{"formula": "GaTlSSe", "sg": "P-6m2", "xc": "PBE+D3(BJ)", "average volume per atom [Å³/atom]": 26.0}
{"formula": "Pb2AlBiO6", "sg": "Fm-3m", "case": "at 4 GPa", "xc": "r2SCAN", "remark": "doubtful", "direction-averaged hole mass m_h (harmonic mean) [mₑ]": 0.851}
{"formula": "beta-Sn3N4", "xc": "WC", "remark": "without LO-TO splitting", "highest optical phonon frequency at Γ [1/cm]": 759}
{"formula": "InScYN3", "sg": "P3m1", "xc": "PBE+rVV10L", "remark": "doubtful", "direction-averaged hole mass m_h (harmonic mean) [mₑ]": 0.426}
{"formula": "Pb7S4Se3", "sg": "R-3m", "case": "R-3m order with 29% unlike pairs", "xc": "PBEsol", "formation energy [eV atom⁻¹]": -0.55}
{"formula": "Cd2PbSSe2", "sg": "P-3m1", "case": "(0001) in-plane biaxial strain of +3.6%", "xc": "PBE", "remark": "without LO-TO splitting", "highest optical phonon frequency at Γ [1/cm]": 185}
{"formula": "AlMnLa2O6", "sg": "P4/mmm", "xc": "PBE", "remark": "doubtful", "net magnetic moment μ [μB per atom]": 0.35}
{"formula": "SnCe2O6", "sg": "P-3m1", "xc": "PBEsol", "total (electronic + ionic) dielectric constant": 26.5}
{"formula": "orthorhombic ZnSiN2", "case": "-3% uniaxial strain parallel to [001]", "xc": "PBE+D3", "direction-averaged hole mass m_h (harmonic mean) [mₑ]": 1.051, "strain energy [meV atom⁻¹]": 10.66, "uniaxial normal stress (compression negative) [GPa]": -11.14}
{"formula": "Pd2PtFe9", "sg": "P4/mmm", "case": "(001) in-plane biaxial strain of +0.5%", "xc": "MACE-MPA-0 (machine-learned potential)", "strain energy [meV atom⁻¹]": 0.098, "⟨σ_∥⟩ (tension positive) [GPa]": 0.218}
{"formula": "MoTe2", "case": "free-standing 2D crystal", "xc": "WC", "calculated band gap [eV]": 0.00}
{"formula": "SnHfSr2O6", "sg": "C2/m", "case": "(001) in-plane biaxial strain of -1%", "xc": "AM05", "strain energy [meV atom⁻¹]": 2.598, "⟨σ_∥⟩ (tension positive) [GPa]": -2.906}
{"formula": "alpha-Sn", "sg": "Fd-3m", "xc": "PBEsol+SOC", "DOS near E_F (about ±0.2 eV) [states/eV per atom]": 0.082}
{"formula": "HfTi2VS8", "sg": "P2/m", "xc": "LDA", "DOS near E_F (about ±0.4 eV) [states/eV per atom]": 0.366, "spin polarization near the Fermi level [%]": 30.09, "largest single-site spin moment (m_max) [μB]": 0.589}
{"formula": "Mg2Cd4ZnS7", "sg": "R-3m", "case": "-1% biaxial strain in the (0001) plane", "xc": "RPBE", "calculated band gap [eV]": 0.64}
{"formula": "hexagonal ZnTe", "sg": "P63mc", "xc": "PBE", "average volume per atom [Å³/atom]": 29.6, "experiment": "volume = 27.59 Å³/atom (diffraction)"}
{"formula": "LaSbIn2O6", "sg": "P-3m1", "case": "at 3 GPa", "xc": "PET-OMAD-S (machine-learned potential)", "average volume per atom [Å³/atom]": 14.9}
{"formula": "rock-salt MgSe", "sg": "Fm-3m", "xc": "PBEsol", "calculated band gap [eV]": 1.78, "experiment": "MgSe (zincblende, F-43m): band gap = 4.0 eV"}
{"formula": "Cd4Mn2Se3Te3", "sg": "Pm", "case": "-3.6% biaxial strain in the (001) plane", "xc": "RPBE", "largest single-site spin moment (m_max) [μB]": 4.214}
{"formula": "Al3As2Sb", "sg": "P3m1", "xc": "LDA", "S-wave velocity of the polycrystalline material [km s⁻¹]": 3.018, "Θ_D (elastic) [K]": 345.3}
{"formula": "RbInCuN2", "sg": "P-4m2", "xc": "SevenNet-0 (machine-learned potential)", "frequency of the lowest Γ-point optical mode (negative values denote imaginary frequencies) [1/cm]": -111.0}
{"formula": "Pb2GeSi5", "sg": "Cm", "xc": "PBEsol", "average volume per atom [Å³/atom]": 24.4}
{"formula": "HfS2", "case": "sheet", "xc": "PBE", "calculated band gap [eV]": 1.31}
{"formula": "Cu5Ni5La2", "sg": "Amm2", "xc": "PBE", "length of lattice vector a [Å]": 8.125, "unit-cell parameter b [Å]": 5.083, "unit-cell parameter c [Å]": 8.752, "volumetric mass density [g/cm^3]": 8.168, "⟨d_NN⟩ [Å]": 2.552, "min. Ni–1NN distance [Å]": 2.452}